First-principles data

We ran PBEsol on an orthorhombic AsGa3N2(010) slab [Cmc21] (8.9 Å thick film) and found that its ionization potential is 5.29 eV.
When a sheet of monoclinic BiSbTe3 [C2/m] (2-layer stack) is calculated with PBE+D3, the ionization potential is 4.80 eV.
We ran rev-vdW-DF2 on a sheet of monoclinic Mo2S3Se [Pm] (2-layer stack) (remark: doubtful) and found that its ionization potential is 5.19 eV.
We ran HSEsol on a tetragonal CuRbTe(100) slab [P4/nmm] (11.8 Å thick film) and found that its ionization potential is 3.52 eV.
We ran PBE+D3(BJ) on a sheet of tetragonal BiOI [P4/nmm] (1 layer) and found that its ionization potential is 6.26 eV.
We ran PBEsol on a wurtzite indium(III) arsenide(10-10) slab (3.7 Å thick film) and found that its ionization potential is 5.07 eV. Measurements on InAs (F-43m) find an ionisation energy of 5.42 eV.
When the (110) surface of tetragonal SiS2 [I-42d] (12.0 Å film) is calculated with PBE, the ionization potential is 6.77 eV.
When a sheet of GaSb3Se2Te4 is calculated with PBEsol (remark: doubtful), the ionization potential is 4.86 eV.
We ran PBEsol on a rutile titania(110) slab [P42/mnm] (13.1 Å thick film) and found that its ionization potential is 7.41 eV. Experimentally, it has an ionisation energy of 8.2 eV ((110) face).
When the (010) surface of KLiAu2S2 [Amm2] (11.7 Å film) is calculated with HSE06@PBE (remark: doubtful: the cells may differ in a second way, such as a distortion that only some of them made, so their differences needn't come from the stated change), the ionization potential is 5.16 eV.
When a neutral S vacancy (next to 1 Bi and 2 Sb) in a sheet of BiSb3S3Te3 (20-atom cell) is calculated with HSE06@PBE (remark: doubtful), the ionization potential is 4.19 eV.
When the (010) surface of Ge5SSeTe3 [Cm] (4.1 Å film) is calculated with LDA, the ionization potential is 5.06 eV.
We ran HSE06 on the (110) surface of TiSnS4 [Imma] (10.0 Å film) and found that its ionization potential is 6.76 eV.
When neutral antisite Se on the S sublattice in a sheet of MoSSe (supercell of 36 atoms) is calculated with PBEsol (remark: doubtful), the ionization potential is 5.97 eV.
When a sheet of rhombohedral SSeW [R3m] (2-layer stack) is calculated with PBEsol+D3(BJ)-ATM (remark: doubtful), the ionization potential is 4.33 eV.
We ran PBE on a sheet of ZnGeCl6 and found that its ionization potential is 7.75 eV.
We ran PBE on a t-zirconium oxide(100) slab (7.2 Å thick film) and found that its ionization potential is 6.03 eV.
We ran TPSS on an orthorhombic pentalithium aluminate(010) slab [Pmmn] (6.4 Å thick film) and found that its ionization potential is 4.73 eV.
When a CuPt-ordered AlAs2Ga(11-20) slab (8.0 Å thick film) is calculated with HSE06@PBE, the ionization potential is 5.52 eV.
When a magnesia(110) slab (17.9 Å thick film) is calculated with PBE0@PBE, the ionization potential is 6.37 eV. As measured, MgO (Fm-3m) has an ionisation energy of 6.7 eV (MIES).
We ran LDA on a sheet of 3R-MoS2 [R3m] (1 layer) and found that its ionization potential is 6.16 eV. Measurements on MoS2 (2H monolayer, P63/mmc) find an ionisation energy of 6.02 eV (monolayer, UPS).
We ran PBE+D3(BJ) on a sheet of monoclinic MoS3SeW [Pm] (3-layer stack) (remark: doubtful) and found that its ionization potential is 5.61 eV.
We ran r2SCAN+rVV10 on a sheet of rhombohedral indium monoselenide [R3m] (thickness 1 layer) and found that its ionization potential is 6.32 eV.
When the (100) surface of PNbS4 [I-4] (5.6 Å film) is calculated with r²SCAN (remark: doubtful: the cells may differ in a second way, such as a distortion that only some of them made, so their differences needn't come from the stated change), the ionization potential is 6.32 eV.